First-principles data

## Ag3Au5 in Amm2
r²SCAN+rVV10+SOC results
heat of formation: -0.06 eV/atom

## RbZnGaBr6 in P312, on the lattice of RbZnInBr6
PBEsol results
static dielectric constant: 9.5

## PtAl4 in R-3m
LDA results
electronic DOS in a window of about ±0.2 eV centered on the Fermi energy: 0.387 states/eV per atom

## ZrPt3S8 in P-3m1
r²SCAN+rVV10 results
remark: without LO-TO splitting
highest-frequency Γ mode without LO–TO splitting: 364 cm^-1

## ScSF in P4/nmm
GAM results
remark: doubtful
static dielectric constant: 30.9

## Mg2MoPt3 in P4/mmm
HSE06 results
V/N: 15.3 Å^3/atom

## Mg3ZnCd in Imm2, at 1.5 GPa
HSE06 results
electronic DOS in a window of about ±0.2 eV centered on the Fermi energy: 0.257 states/eV per atom

## MoIr in Cmmm
PBEsol+DMFT results
maximum PM-phase persistent d-shell moment: 0.082 Bohr magnetons
largest equal-time local magnetic moment of any d shell: 1.761 Bohr magnetons
m*/m_band: 1.072

## CuAl in Pmma
PET-OMAD-S (machine-learned potential) results
V/N: 13.0 Å^3/atom
lab value: CuAl (C2/m): volume = 14.03 Å³/atom (diffraction)

## In5AlP4As2 in P3m1
PET-OMat-S (machine-learned potential) results
heat of formation: -0.27 eV/atom

## Cd3SSe2 in Immm
HISS results
calculated direct band gap: 0.782 eV

## TaWCN in Pmn21
optB88-vdW results
remark: doubtful: it includes the strain energy of another functional's geometry
heat of formation: -0.53 eV/atom

## KAlTe2 in I4/mcm
r²SCAN+D3(BJ) results
V/N: 31.7 Å^3/atom

## BaAg2Se2 in P-3m1, on the lattice of SrAg2Se2
DD-r²SCANH results
calculated direct band gap: 2.003 eV

## In4GaPAs4 in R3m
r²SCAN results
remark: without LO-TO splitting
highest-frequency Γ mode without LO–TO splitting: 347 cm^-1

## Fe2AlB2 in Cmmm
OFR2 results
magnetic moment: 0.55 μB per atom
lab value: saturation moment per atom = 0.48 μB (2 K, saturation magnetisation)